Simulation summary

* C10H10Au2Cl2N2Se2 in P-1: rVV10 heat of formation -0.1 eV atom⁻¹
* trigonal Na2BePbP2 in P3m1, (0001) plane strained biaxially by -3%: r2SCAN meta-GGA strain-induced change in total energy 18.32 meV atom⁻¹, average in-plane stress (tensile positive) -4.738 GPa
* zinc gallium oxide spinel, +0.8% strain applied along the [001] axis: PET-OMAD-S (machine-learned potential) cell volume per atom 10 Å^3/atom
* monoclinic C6H4Br2O2S in Pc, (001) plane strained biaxially by +2%: r2SCAN+D3(BJ) directionally averaged hole effective mass (harmonic mean) 5.449 m₀, strain-induced change in total energy 0.501 meV atom⁻¹, average in-plane stress (tensile positive) 0.302 GPa
* trirutile-type manganese(II) antimonate: DFT (PBEsol) (remark: not the ground state) cell volume per atom 12 Å^3/atom [expt.: MnSb2O6 (P321): volume = 11.73 Å³/atom (diffraction)]
* monoclinic Hf2TaW6 in C2/m, in the Ti2TaW6 lattice: HSE12 computed E_gap 0.0 eV
* triclinic C4H20Cl6Ir2O6 in P-1, under 4 GPa pressure: rVV10 computed smallest direct gap 2.014 eV
* monoclinic Pb3Sn2HgS6 in C2/m: DFT (PBEsol) cell volume per atom 24 Å^3/atom
* wurtzite cadmium(II) telluride, (10-10) plane strained biaxially by +1.6%: r2SCAN meta-GGA effective mass of electrons 0.09 m₀ [expt.: unstrained CdTe (phase not stated): electron mass = 0.096 m_e (zone-centre band edge, estimated for 0 K)]
* cubic NaAg2AlBr6 in Fm-3m: r2SCAN meta-GGA heat of formation -0.8 eV atom⁻¹
* monoclinic HfWSe4 in P2/m: rVV10 density of electronic states g(E) within roughly 0.2 eV on either side of the Fermi level 0.560 states/eV per atom
* orthorhombic ScPt2Ge in Cmcm: WC (remark: doubtful: it includes the strain energy of another functional's geometry) heat of formation -1.0 eV atom⁻¹
* AuInSb in I4mm: HSE06 hybrid DFT heat of formation 0.1 eV atom⁻¹
* monoclinic Mg3CdBeSeTe4 in Cm: GW (G0W0 from r2SCAN) computed smallest direct gap 2.728 eV
* triclinic HgInBr4 in P-1, in the HgGaBr4 lattice: r2SCAN+D3(BJ) average distance from each atom to its closest neighbor 2.527 Å, mean bond length between the In site and its 4 nearest neighbours 2.520 Å
* monoclinic ZnSiPBi in Cc: HSE06 hybrid DFT cell volume per atom 24 Å^3/atom